Calculated properties

## ordered Ga1.5Al0.5NAs (Cmm2), neutral vacancy on the nitrogen sublattice, 32-atom cell
GGA-PBEsol results
mean outward NN displacement Δr around the defect: 0.008 Å
maximum atomic displacement in the host lattice: 0.454 Å

## Si2CGe (P3m1), bismuth-for-germanium substitution, 1 in 9
GGA-PBEsol results
cell parameter a: 3.433 Å
cell length c: 5.993 Å
⟨dNN⟩ (dopant site, 4-fold coordination): 2.567 Å
volume change per atom: 1.904 %

## (010)-oriented WMn surface (Cmm2), 4.2 Å film
GGA-PBE results
average DOS within approximately ±0.2 eV of the Fermi level: 1.279 states/eV per atom
DOS spin polarization near EF: 3.27 %
highest spin magnetic moment among all atomic sites: 2.354 μ_B

## (100)-oriented SrPtGe3 surface (I4mm), 9.0 Å film
DFT-LDA results
work function φ: 4.25 eV

## thortveitite-type Mg2As2O7 (C2/m)
GGA-PBE results
cell parameter a: 6.647 Å
b: 8.656 Å
cell length c: 4.830 Å
experiment: a = 6.567, b = 8.524, c = 4.739 Å (X-ray diffraction, on the paper's own axes)

## Si8GeC7 (Pm)
GGA-PBE results
average bond length from Ge to its 4 closest atoms: 2.054 Å
average bond length from C to its 4 closest atoms: 1.922 Å

## (100)-oriented Au3Bi surface (Pmmn), 11.6 Å film
PBE+D4 results
remark: doubtful
average DOS within approximately ±0.2 eV of the Fermi level: 0.364 states/eV per atom

## ordered Sn0.2Si0.8 (Cm)
GGA-PBE results
cell parameter a: 13.35 Å
b: 4.025 Å
cell length c: 9.854 Å

## (11-20)-oriented trigonal Y2O2S surface, 5.6 Å film
vdW-DF-cx results
electron affinity: 1.86 eV

## orthorhombic Sb2Se3 (Pnma), atomically thin sheet, 1 layer
HSE06@PBE results
calculated minimum direct band gap: 1.295 eV
experiment: bulk Sb2Se3 (Pnma): smallest direct gap = 1.22 eV

## Zn6S4SeTe (P3m1), neutral S vacancy (site 2 of 4), 36-atom cell, from the pure elements
PBE+D3(BJ) results
remark: doubtful: it includes the strain energy of another functional's geometry
energy of formation: 4.63 eV

## TaW3Si8 (Fmmm), neutral Si vacancy (next to 5 Si, 2 Ta and 3 W), 24-atom cell, from the pure elements
GGA-PBEsol results
remark: doubtful: it includes the strain energy of another functional's geometry
energy of formation: 3.17 eV

## NaCl-type CaSe
GGA-PBEsol results
calculated band-gap energy: 1.87 eV
experiment: band gap = 3.85 eV (NaCl type, single crystal, 2 K, indirect, X conduction band to Γ valence band)

## (100)-oriented W3Ge2Si4 surface (Fmm2), 6.9 Å film
r²SCAN results
remark: doubtful: it includes the strain energy of another functional's geometry
γ_surf: 2.17 J/m^2

## Nb6AlSn (Pm-3)
GGA-PBEsol results
V/N: 17.6 Å³/atom

## (110)-oriented zinc-blende HfC surface, 3.6 Å film
PET-OMAD-S+D3(BJ) (machine-learned potential) results
γ_surf: 2.31 J/m^2
experiment: HfC (phase not stated): mean surface energy = 1.825 J/m² (1773 K, multiphase equilibrium)

## α-SnO (P4/nmm)
PBE+D3(BJ) results
cell parameter a: 3.838 Å
cell length c: 4.747 Å
crystal density: 6.397 g/cm^3
mean nearest-neighbour (NN) spacing: 2.243 Å
average layer-to-layer distance: 4.747 Å
experiment: a = 3.802, c = 4.836 Å (litharge type (B10), 299 K), density = 6.446 g/cm³ (tetragonal, 273 K)

## (010)-oriented SnGe5 surface (Imm2), 6.2 Å film, hydrogen-capped
WC results
remark: doubtful: it includes the strain energy of another functional's geometry
surface energy referenced to the bulk and molecular H2: 0.254 J/m^2

## ordered ZnSi0.25Ge0.75N2 (P1)
PET-MAD-S 1.6 (machine-learned potential) results
V/N: 11.1 Å³/atom

## (010)-oriented Sc2Pt3Si2 surface (Pbam), 4.3 Å film
GGA-PBEsol results
mean nearest-neighbour (NN) spacing: 2.519 Å
slab thickness d between the centres of the outermost atoms: 2.894 Å
shortest nearest-neighbor distance: 2.407 Å

## Y3InN4 (I4/mmm)
HSE results
calculated largest spacing between adjacent energy levels near the Fermi level: 1.841 eV
calculated HOMO-LUMO gap: 1.841 eV

## (100)-oriented Co2NiCu surface (I4/mmm), 5.1 Å film
EAM (force field) results
γ_surf: 1.89 J/m^2

## MoReSn2S8 (Pmm2), Zr substituting for Sn (site 2 of 2), 1 in 4
PBE+D3(BJ) results
cell parameter a: 3.267 Å
b: 11.88 Å
cell length c: 6.111 Å
⟨dNN⟩ (dopant site, 6-fold coordination): 2.579 Å
volume change per atom: -1.889 %

## Ag8S3O (F-43m)
GGA-PBEsol results
V/N: 23.2 Å³/atom

## (010)-oriented Ge2Sb2Te5 surface (Cm), 12.0 Å film
vdW-DF-cx results
remark: doubtful: it includes the strain energy of another functional's geometry
γ_surf: 0.36 J/m^2

## In5GaAs2P4 (P1)
GGA-PBEsol results
directionally averaged hole effective mass (harmonic mean): 0.079 m0
polycrystalline shear modulus in the Voigt-Reuss-Hill approximation: 32.65 GPa
E_VRH: 83.92 GPa
largest normal-mode wavenumber at the simulation cell's Brillouin-zone center: 336.4 cm-1
enthalpy of mixing ΔH_mix from the Cc end members Ga3AsP2 and In3AsP2: 8.419 meV per atom
Poisson's ratio (Hill): 0.285

## ordered Si0.5Ge2.5N4 (I-4)
GGA-PBE results
polycrystalline shear modulus in the Voigt-Reuss-Hill approximation: 106.8 GPa
E_VRH: 270.4 GPa
largest normal-mode wavenumber at the simulation cell's Brillouin-zone center: 844.1 cm-1
enthalpy of mixing ΔH_mix from the I-43d end members Si3N4 and Ge3N4: 3.972 meV per atom
Poisson's ratio (Hill): 0.267
Vickers hardness HV from an empirical formula: 16.12 GPa

## HfZrN2Br2 (Pmm2)
PBE+D3(BJ) results
εs: 15.9

## (0001)-oriented ilmenite-type ZnSnO3 surface, 19.1 Å film
GGA-PBE results
electron affinity: 5.31 eV

## PtPdSi (P-62m), (10-10) surface, 5.6 Å film
GGA-PBE results
remark: doubtful
average DOS within approximately ±0.2 eV of the Fermi level: 0.446 states/eV per atom

## RuIr3O8 (Cmmm), neutral O vacancy (site 2 of 3), 24-atom cell
SCAN results
average DOS within approximately ±0.4 eV of the Fermi level: 0.467 states/eV per atom

## HfZr2N3 (P-3m1), neutral Hf vacancy, 24-atom cell, from the pure elements
WC results
remark: doubtful: it includes the strain energy of another functional's geometry
energy of formation: 3.09 eV